compound & space group & case & method & cell volume per atom [Å3/atom] & measured \\
\hline
RhCu7 & P-6m2 & at 10 GPa & r2SCAN & 12.3 & - \\
Mo4SSe3Te4 & Cm & at 2 GPa & r2SCAN+rVV10 & 22.0 & - \\
tetragonal V$_7$Ru & I4/mmm & -1.5% strain applied along the [001] axis & HSE06 & 12.9 & - \\
Rb2LaYO4 & P2/m & - & r2SCAN & 18.4 & - \\
rhombohedral AgBC$_4$PN$_3$ & R3m & +1.2% strain applied along the [11-20] axis & PET-OMat-S (machine-learned potential) & 20.9 & - \\
orthorhombic ordered ZrIn$_{0.5}$Al$_{0.25}$Ga$_{0.25}$ & Cmmm & -2% isotropic strain within the (001) plane & PET-OMat-S (machine-learned potential) & 20.3 & - \\
monoclinic Cu$_2$ZnSnSe$_3$Te & Cm & - & PBEsol & 24.0 & - \\
monoclinic TaIr$_5$ & C2/m & - & BLYP & 15.6 & - \\
monoclinic BaSF & C2/m & - & r2SCAN & 22.7 & volume 22.68 Å³/atom (293 K, diffraction) \\
rhombohedral CdHg$_2$S$_2$Se & R3m & -1.5% isotropic strain within the (0001) plane & Stillinger-Weber (force field) & 25.5 & - \\
monoclinic ordered AuInS$_{1.5}$Te$_{0.5}$ & C2 & - & HSE06 & 27.0 & - \\
tetragonal YCoRuGe$_2$ & I-4m2 & - & PBEsol & 16.4 & - \\
trigonal ordered HfS$_{1.5}$Te$_{0.5}$ & P3m1 & - & vdW-DF3-opt2 & 23.7 & - \\
monoclinic Ti$_3$NbFe & C2/m & external pressure of 8 GPa & r2SCAN & 14.8 & - \\
PbGe9 & I-4m2 & - & GFN1-xTB (tight binding) & 25.8 & - \\
monoclinic V$_2$MoO$_8$ & C2 & - & MACE-MPA-0 (machine-learned potential) & 14.2 & V2MoO8 (Cmm2): volume 13.18 Å³/atom (diffraction) \\